Within HSE06@PBE, SZO (P4/mbm) is found to have a theoretical E_g^dir of 5.379 eV.
Within PBE, IrCoGe2 (P21) is found to have a theoretical band gap E_g of 0.00 eV.
Within PBEsol, cubic diamond (carbon) (biaxial ε_∥ = +1%, (001) plane) is found to have a mean atomic volume of 5.7 Å³/atom. In the lab, unstrained C (Fd-3m) shows a volume of 5.67 Å³/atom (323 K, diffraction).
Within PBE, CoPt2Si6 (I4/mmm) (+6.75% shear strain between [100] and [001]) is found to have a density of states within about 0.2 eV of the Fermi energy of 0.181 states/eV per atom, a strain energy of 10.80 meV per atom and a stress in shear of 3.310 GPa.
BiCl4Li (C2/m) was studied in PBE+D3(BJ), where its mean atomic volume equals 25.6 Å³/atom.
Within MACE-MPA-0 (machine-learned potential), Cs4MgAs2Cl12 (R-3m) (+0.5% biaxial strain in the (10-10) plane) is found to have a mean atomic volume of 32.2 Å³/atom.
Ni3O4Zn (R-3m) (biaxial ε_∥ = -2%, (0001) plane) was studied in PBEsol+U, where its magnetic moment per atom equals 0.00 μB/atom.
L12 Pd3Pt (in the MnPd3 lattice) was studied in PET-OMat-S (machine-learned potential), where its polycrystalline longitudinal sound velocity equals 4.287 km/s, its transverse sound velocity v_t of the polycrystalline aggregate equals 1.856 km/s and its elastic-constant Debye temperature T_D equals 252.8 K.
Pb3Se4Sn2Te (I4mm) was studied in LDA, where its density equals 7.735 g/cm3, its average nearest-neighbour interatomic distance equals 2.971 angstrom, its lattice parameter a equals 4.298 angstrom, its lattice parameter c equals 30.27 angstrom and its mean Pb-site bond distance (CN = 6) equals 3.048 angstrom.
Within PBE, Pt3Si4Ti (Pm) (at 3 GPa) is found to have a lattice parameter a of 5.561 angstrom, a unit cell dimension b of 3.543 angstrom, a lattice parameter c of 6.182 angstrom, a density of 10.16 g/cm3, an average nearest-neighbour interatomic distance of 2.455 angstrom and a minimum first-shell coordination distance d_min of Pt of 2.412 angstrom.
GeO6Si2 (C222) (biaxial ε_∥ = +3%, (001) plane) was studied in rigid-ion Morse (force field), where its strain energy equals 10.59 meV per atom and its mean in-plane stress (negative in compression) equals 3.765 GPa.
MoPb2 (P6222) was studied in PET-OMat-S (machine-learned potential), where its ΔH_f equals 0.74 eV atom⁻¹.
B4CoFeNi2 (Pm) was studied in r2SCAN, where its density of states within about 0.2 eV of the Fermi energy equals 0.362 states/eV per atom.
Within r2SCAN, Bi7GeZr4 (Pm) is found to have a mean atomic volume of 25.8 Å³/atom.
InScTe3 (Cc) was studied in MACE-MPA-0 (machine-learned potential) (remark: doubtful: it relaxed to a cell whose proportions differ from the given one's by over 8%; without LO-TO splitting), where its maximum zone-center phonon frequency (no LO-TO splitting) equals 205 cm^-1.
Al5P3As2 (I-4m2) was studied in LAK (remark: doubtful: it includes the strain energy of another functional's geometry), where its ΔH_f equals -0.68 eV atom⁻¹.
Within PBE, ordered SnHg1.5Zn1.5S4 (P3m1) is found to have a ΔH_f of -0.34 eV atom⁻¹.
N2OTi2 (Cc) (biaxial ε_∥ = -3.6%, (001) plane) was studied in PBE, where its distance from nitrogen to the furthest atom in its first coordination sphere equals 2.292 angstrom and its out-of-plane strain normal to (001) equals 3.146 %.
Within PBEsol, ordered Cd0.5Zn0.5S (R3m) is found to have a mean atomic volume of 21.9 Å³/atom.
Within PBE, auric oxide (Fdd2) is found to have a mean atomic volume of 14.0 Å³/atom. Experimentally, Au2O3 (Fdd2) has a volume of 12.95 Å³/atom (diffraction).
CdSiBi2 (P-4m2) was studied in LDA, where its density of states within about 0.2 eV of the Fermi energy equals 0.479 states/eV per atom.
NbSi4W (C2/m) (uniaxially strained by +1.5% along [010]) was studied in PET-OMAD-S (machine-learned potential), where its mean atomic volume equals 14.0 Å³/atom.
Within SevenNet-0+D3(BJ) (machine-learned potential), BiSbSe3 (P21/m) is found to have a mean atomic volume of 27.3 Å³/atom.
Ga2Al2P3As (Amm2) (+1.8% shear strain between [001] and [010]) was studied in SevenNet-l3i5+D3(BJ) (machine-learned potential), where its strain energy equals 1.103 meV per atom and its stress in shear equals 0.948 GPa.